Ge2Hf3 (space group P4/mbm), pH: 7; a Pourbaix diagram (r²SCAN, with tabulated energies of ions and oxides); thermodynamic driving force for aqueous decomposition at pH 7 and a potential of 1.23 V 8.22 eV per atom; mole fraction of constituent elements other than O and H leached or evolved as gas at 1.23 V, pH 7 0.00 %; V(O-containing solid products)/V(parent) at pH 7, E = 1.23 V 1.7
Ag4Sn3Se8 (space group R-3m), neutral Ag vacancy; r²SCAN+rVV10; change in total cell magnetization due to one vacancy 0.00 μB
O8SnTi3 (space group P2), (1 0 -1) slab; r²SCAN; non-dissociative H2 adsorption energy with the r2SCAN functional -0.11 eV
GeK2Pd2 (space group R-3m); r²SCAN+rVV10; average volume per atom 32.9 Å³/atom
FeSb2 (space group Pnnm); r²SCAN+rVV10; maximum on-site magnetic moment 2.01 μB; spontaneous magnetization 0.00 T; modulus of the electron spin polarization P(E_F) 0.00 %; lowest energy among non-FM spin configurations, referenced to FM -13.8 meV per magnetic atom
B9MgN (space group R-3m), zinc at an interstitial site; r²SCAN; Zn binding energy (one added atom) -5.92 eV; insertion voltage for a single Zn atom -2.96 V; lattice volume expansion due to a single zinc interstitial 13.6 Å^3; change in total magnetization of the cell upon insertion of one Zn atom 0.98 μB
ordered Cd0.2Zn0.8Te (space group I-4); r²SCANh; computed band gap E_g 2.18 eV
Al3Sc2 (space group Fdd2), (1 0 0) slab; r²SCAN+rVV10; WF 3.82 eV
inverse perovskite OPbYb3; r²SCAN; formation energy from the elements -1.71 eV per atom
AgGaS3Zn (space group I-42d), (1 1 0) slab; r²SCAN; γ_surf 0.46 J m-2
perovskite YGaO3 (space group Pnma), interstitial Al; the study of a defect (r²SCAN, against HSE06's band edges); formation energy of the defect with the Fermi level at mid-gap, under growth conditions that favour it 3.38 eV; interstitial E_f at E_F = E_g/2 (elemental chemical potential) 0.28 eV
Mo8SZn55 (space group Fm-3m), nonmagnetic calculation; r²SCAN; density 7.94 g/cc; atomization energy per atom 2.01 eV per atom; electronic DOS g(E_F) 0.271 per eV per atom